DFT results

Task: estimate the PBEsol+U result for Cs2PuBr6 in P-3m1.
Answer: largest single-site spin moment (m_max) 4.236 μB

Q: What does WC give for monteponite (cadmium oxide)?
A: The electronic density of states near the Fermi level (within about 0.2 eV) is 0.245 states/eV per atom and the Fermi velocity averaged over the Fermi surface is 2.298 10⁵ m/s.

Q: What does rVV10 give for trigonal MoHfS3Te in P3m1?
A: The bulk modulus B_0 is 42 GPa.

Task: estimate the GGA-PBEsol result for Heusler InPd2Zr.
Answer: cell volume per atom 17.4 Å^3/atom

Task: estimate the GGA-PBEsol result for SrMg2As2 in P-3m1 (+1.5% uniaxial strain along [0001]).
Answer: calculated bandgap energy 1.26 eV

Task: estimate the rMS-RPBEl result for monoclinic GaSc5N6 in P2/m.
Answer: calculated direct gap E_g,dir 0.588 eV

Q: What does MS1 give for cubic TiMg6O8 in Fm-3m (uniaxial strain ε = -1.5% along [001])?
A: The cell volume per atom is 10.0 Å^3/atom.

Q: What does MACE-MPA-0 (machine-learned potential) give for tetragonal silicon carbide (SiC) in P42/mnm (biaxially strained by -1.6% in the (001) plane)?
A: The elastic strain energy is 8.012 meV per atom and the ⟨σ_∥⟩ (tension positive) is -7.370 GPa.

Task: estimate the GGA-PBEsol result for monoclinic WMoHg2O8 in C2.
Answer: arithmetic mean of the Voigt and Reuss shear moduli 32.86 GPa, Young's modulus (Voigt–Reuss–Hill average) 85.61 GPa, ω_max(Γ) of the simulation cell 913.9 cm⁻¹, formation energy referenced to the C2/c phases of HgWO4 and HgMoO4 -0.513 meV per atom, Poisson's ratio (Hill) 0.303 and longitudinal sound speed in the polycrystalline material 3.752 km/s

Task: estimate the r²SCAN result for tetragonal Mn2OSe in I-42d (in the unit cell of Cd2OSe).
Answer: lowest ω_opt(Γ) (< 0 if imaginary) 87.83 cm⁻¹

Q: What does r²SCAN give for CrAl in Pm-3m (remark: not the ground state)?
A: The mass per unit volume is 4.705 g/cm3, the average nearest-neighbour interatomic distance is 2.626 Å, the lattice parameter along the a axis is 3.032 Å and the average distance from the Cr site to its 8 nearest neighbors is 2.626 Å.

Q: What does HSEsol give for c-titanium disulfide?
A: The cell volume per atom is 18.8 Å^3/atom.
Experiment gives TiS2 (C2/m) a volume of 39.12 Å³/atom (diffraction).

Task: estimate the GGA-PBEsol result for beta-tin Ge in I41/amd.
Answer: cell volume per atom 18.4 Å^3/atom
Experimentally, Ge (Fd-3m) has a volume of 22.64 Å³/atom (298 K, diffraction).

Task: estimate the r²SCAN result for hexagonal GaCuLu in P63/mmc.
Answer: electronic density of states near the Fermi level (within about 0.2 eV) 0.451 states/eV per atom, direction-averaged Drude plasma frequency 5.604 eV, ħω_p,ab 4.507 eV, unscreened plasma frequency along c 7.319 eV, direction-averaged ρλ 11.60 10⁻¹⁶ Ω m² and product of resistivity and electron mean free path in the ab plane 17.75 10⁻¹⁶ Ω m²

Q: What does GGA-PBEsol give for orthorhombic Al2GaSbAs2 in Imm2 (remark: without LO-TO splitting)?
A: The highest Γ-point phonon frequency is 347 cm⁻¹.

Q: What does HSE give for AlBAs2 in R3m (at 10 GPa)?
A: The calculated direct gap E_g,dir is 1.578 eV.

Q: What does GLLB-SC give for CaC2-type barium peroxide (uniaxial strain ε = -3% along [100])?
A: The calculated bandgap energy is 5.46 eV.

Q: What does GGA-PBEsol give for trigonal TiBaP2O8 in P-3m1?
A: The bulk modulus B_0 is 78 GPa.

Q: What does r²SCAN give for BaAl2B2O7 in R32 (remark: doubtful)?
A: The c-axis length is 21.99 Å.
Experimentally, BaAl2B2O7 (R32) has a = 5.001, c = 24.378 Å.

Q: What does HSE give for TiTaIn2 in P4/mmm?
A: The calculated bandgap energy is 0.00 eV.

Q: What does AM05 give for cubic Hg3GaAu4Mg4 in P-43m?
A: The formation enthalpy is -0.22 eV atom⁻¹.

Task: estimate the r²SCAN result for PbO in Fm-3m (on the lattice of BaO).
Answer: average nearest-neighbour interatomic distance 2.772 Å and average distance from the Pb site to its 6 nearest neighbors 2.772 Å

Task: estimate the r²SCAN+D3(BJ)+SOC result for AgCNS in Pnnm (-0.75% biaxial strain in the (001) plane).
Answer: elastic strain energy 0.279 meV per atom and ⟨σ_∥⟩ (tension positive) -0.220 GPa

Task: estimate the HSE result for tetragonal In4CuAu in P4/mmm (remark: without LO-TO splitting).
Answer: highest Γ-point phonon frequency 160 cm⁻¹

Task: estimate the HSEsol result for monoclinic AlNaSe2S in Cm (in the unit cell of NaTlSe2S).
Answer: calculated direct gap E_g,dir 1.329 eV

Task: estimate the HISS result for monoclinic VNbSc2O7 in Cm.
Answer: total magnetic moment per atom 0.18 Bohr magnetons per atom

Task: estimate the GGA-PBEsol result for AlVO4 in Cmcm.
Answer: formation enthalpy -2.66 eV atom⁻¹

Task: estimate the DD-RSH-CAM result for Na4OBr2 in I4/mmm.
Answer: calculated bandgap energy 5.25 eV

Task: estimate the SevenNet-0 (machine-learned potential) result for rhombohedral ZnCd3SeTe3 in R3m.
Answer: formation enthalpy -0.51 eV atom⁻¹

Task: estimate the WC result for Sc6SiGeC2 in Fm-3m.
Answer: electronic density of states near the Fermi level (within about 0.2 eV) 0.475 states/eV per atom

Task: estimate the LDA result for GaAl2N2P in P3m1 (-2.25% uniaxial strain along [11-20]).
Answer: electronic density of states near the Fermi level (within about 0.2 eV) 0.096 states/eV per atom, elastic strain energy 3.996 meV per atom and uniaxial normal stress (compression negative) -4.037 GPa

Q: What does GGA-PBEsol give for orthorhombic ZnCdCa2Te2Se2 in Pmm2 (remark: doubtful)?
A: The static dielectric constant ε_0 is 9.1.